LaAlI (R-3m) by DFT-r2SCAN => volume 34.9 Å³ per atom
RuBa2H6 (Fm-3m) by DFT-r2SCAN => volume 14.4 Å³ per atom
W3ScMgN6 (P-31m) by DFT-r2SCAN => volume 10.7 Å³ per atom
γ-indium monoselenide by r2SCAN+rVV10 => volume 29.4 Å³ per atom
EuTiN2 (Pmmn) by DFT-r2SCAN => volume 13.8 Å³ per atom
BeNi5 (Cmmm) by DFT-r2SCAN => volume 10.0 Å³ per atom
AgLuTe2 (P-421m) by r2SCAN+rVV10 => volume 28.2 Å³ per atom
Ca3PBr3 (Pm-3m) by DFT-r2SCAN => volume 28.8 Å³ per atom
AcInI (R-3m) by r2SCAN+rVV10 => volume 39.1 Å³ per atom
mercuric sulfate (HgSO4) (Pmn21) by r2SCAN+rVV10 => volume 12.6 Å³ per atom [experiment: volume 12.65 Å³/atom (diffraction)]
sodium tetrafluoroantimonate (NaSbF4) (P21/c) by r2SCAN+rVV10 => volume 14.7 Å³ per atom [experiment: volume 15.83 Å³/atom (diffraction)]
MoNbO4Cl3 (P1) by r2SCAN+D4 => volume 20.3 Å³ per atom